Calculated properties

When lanthanum tantalate (P2/c, monoclinic) (-0.5% uniaxial strain along [001]) is calculated with r2SCAN+rVV10, the volume is 13.6 Å³/atom. When unstrained LaTaO4 (Cmc21) is measured, the volume is 13.63 Å³/atom (diffraction).